Within DFT-LDA, Ir₄Ni₃Ga in I4/mmm is found to have an electronic density of states near the Fermi level (within about 0.2 eV) of 1.200 states/eV per atom.
Cd3HgS3Se in P4/mmm was studied in DFT (PBEsol), where its electronic density of states near the Fermi level (within about 0.2 eV) equals 0.165 states/eV per atom.
Sn₃Si₂ in R-3m ((0001) in-plane biaxial strain of +2%, no out-of-plane cell relaxation) was studied in vdW-DF-C09, where its electronic density of states near the Fermi level (within about 0.2 eV) equals 0.047 states/eV per atom, its E_strain equals 9.141 meV per atom and its half-trace of the in-plane stress tensor (compression negative) equals 2.357 GPa.
Measurements on unstrained MnO2 (rutile, P42/mnm) find an ordered moment of 2.34 μB (for Mn, neutron scattering). MnO₂ in Pnnm ((001) biaxial strain, ε = +1%) was studied in DFT-LDA, where its electronic density of states near the Fermi level (within about 0.2 eV) equals 0.264 states/eV per atom and its highest spin moment of any atom equals 2.576 Bohr magnetons.
Within r2SCAN meta-GGA, B2 CoGa in Pm-3m (remark: doubtful: the average over energy may be far from the value at the Fermi level itself, and can even change the other way) is found to have an electronic density of states near the Fermi level (within about 0.2 eV) of 0.621 states/eV per atom.
Within HSE06 hybrid DFT, Nb5CN4 in R-3m (at 10 GPa) is found to have an electronic density of states near the Fermi level (within about 0.2 eV) of 0.370 states/eV per atom.
GdPd2Si2 in I4/mmm was studied in LDA (VWN), where its electronic density of states near the Fermi level (within about 0.2 eV) equals 0.580 states/eV per atom, its degree of spin polarisation around E_F equals -15.07 % and its highest spin moment of any atom equals 6.939 Bohr magnetons.
MnRhP in P-62m was studied in r2SCAN meta-GGA, where its electronic density of states near the Fermi level (within about 0.2 eV) equals 0.423 states/eV per atom, its degree of spin polarisation around E_F equals -40.97 %, its G_Hill equals 76.11 GPa, its E_VRH equals 198.0 GPa, its C11 equals 279.2 GPa and its C12 equals 135.4 GPa.
Within DFT (PBEsol), BaMg2Pd in Cmcm (remark: doubtful: the k-mesh, or the interpolation on it, may be too coarse) is found to have an electronic density of states near the Fermi level (within about 0.2 eV) of 0.606 states/eV per atom.
CrPt₄Ni₃ in I4/mmm (uniaxial strain ε = -1.2% along [001]) was studied in r2SCAN meta-GGA, where its electronic density of states near the Fermi level (within about 0.2 eV) equals 0.959 states/eV per atom, its degree of spin polarisation around E_F equals -38.22 % and its highest spin moment of any atom equals 2.866 Bohr magnetons.
Within AM05, Hg₅S₂Se₂Te in C2/m (cell parameters taken from Pb₅S₂Se₂Te) (remark: doubtful: a control may not isolate what it is meant to, or may not be quite as described) is found to have an electronic density of states near the Fermi level (within about 0.2 eV) of 0.128 states/eV per atom.
MgScAg2 in P4/mmm was studied in r2SCAN+SOC, where its electronic density of states near the Fermi level (within about 0.2 eV) equals 0.544 states/eV per atom and its ⟨v_F⟩ equals 6.039 10⁵ m/s.
PdHF6 in C2/m (-0.75% biaxial strain in the (001) plane) was studied in r2SCAN+D3(BJ) (remark: doubtful: the average over energy may be far from the value at the Fermi level itself, and can even change the other way), where its electronic density of states near the Fermi level (within about 0.2 eV) equals 0.663 states/eV per atom.
Within DFT (PBEsol), Fe5CoSi2 in P-4m2 is found to have an electronic density of states near the Fermi level (within about 0.2 eV) of 0.555 states/eV per atom, a degree of spin polarisation around E_F of 14.84 %, a highest spin moment of any atom of 2.527 Bohr magnetons, a magnetocrystalline anisotropy energy (positive for an easy axis) of -0.005 meV per atom, a magnetocrystalline anisotropy energy density (positive for an easy axis) of -0.074 MJ/m³ and an orbital magnetic moment of the most magnetic element of 0.028 Bohr magnetons.
Within r2SCAN meta-GGA, ZrNi₂Cd₃ in P6/mmm (cell parameters taken from ZrNi₂Zn₃) is found to have an electronic density of states near the Fermi level (within about 0.2 eV) of 0.622 states/eV per atom and a highest spin moment of any atom of 0.000 Bohr magnetons.
Within HSE06 hybrid DFT, AgAl₇ in Fm-3m is found to have an electronic density of states near the Fermi level (within about 0.2 eV) of 0.232 states/eV per atom.